CdZn7Te8 (space group R3m) was studied in Stillinger-Weber (force field), where its volume equals 29.0 Å³ per atom.
Within r²SCAN, Li$_4$CaSr$_5$ (space group P4/mmm) is found to have a volume of 41.0 Å³ per atom.
Within rVV10, CS$_2$ (space group P4$_2$/mnm) (at a pressure of 1 GPa) is found to have a volume of 23.4 Å³ per atom.
γ′-Ni3Al (space group Pm-3m) (+0.8% uniaxial strain along [111]) was studied in vdW-DF2, where its volume equals 12.1 Å³ per atom.
NiCo$_2$Ir$_{12}$ (space group I4/m) (+0.8% (001) biaxial strain) was studied in GGA-PBEsol, where its volume equals 13.5 Å³ per atom.
In experiments on unstrained GaY (Cmcm), the volume is 23.79 Å³/atom (diffraction). GaY (space group Cmcm) (-1% strain applied along the [100] axis) was studied in HSE12s, where its volume equals 24.1 Å³ per atom.
Within GGA-PBEsol, In5BAs6 (space group Pm) (-1% biaxial strain in the (001) plane) is found to have a volume of 24.9 Å³ per atom.
Pt7In3 (space group C2/m) (+0.8% uniaxial strain along [010]) was studied in GGA-PBEsol, where its volume equals 16.3 Å³ per atom.
Within LDA, GaInPAs (space group Cm) is found to have a volume of 23.5 Å³ per atom.
In experiments on C16H10HgN4O2 (P-1) at ambient pressure, the volume is 10.44 Å³/atom (85 K, diffraction). C$_{16}$H$_{10}$HgN$_4$O$_2$ (space group P$\bar{1}$) (at a pressure of 1.5 GPa) was studied in r2SCAN+D3(BJ), where its volume equals 9.5 Å³ per atom.
In the lab, unstrained C7H3ClN2O2 (P-1) shows a volume of 12.91 Å³/atom (294 K, diffraction). Within HSE06+D3, C$_7$H$_3$ClN$_2$O$_2$ (space group P$\bar{1}$) (+1.5% (001) biaxial strain) is found to have a volume of 13.0 Å³ per atom.
Zn$_4$CdO$_5$ (space group I4/mmm) (-1% (001) biaxial strain) was studied in r²SCAN, where its volume equals 10.5 Å³ per atom.
Within r²SCAN, LaCu$_2$NaSb$_2$ (space group P$\bar{3}$m1) is found to have a volume of 24.1 Å³ per atom.
CoRbS$_2$ (space group R$\bar{3}$m) was studied in GGA-PBEsol, where its volume equals 18.6 Å³ per atom.
FePdB2 (space group Imma) (spins alternating (100) planes) was studied in GGA-PBEsol, where its volume equals 8.9 Å³ per atom.
In experiments on unstrained PbO (P4/nmm), the volume is 19.64 Å³/atom (2 K, diffraction). alpha-PbO (space group P4/nmm) (-2% strain applied along the [110] axis) was studied in r2SCAN+rVV10, where its volume equals 19.8 Å³ per atom.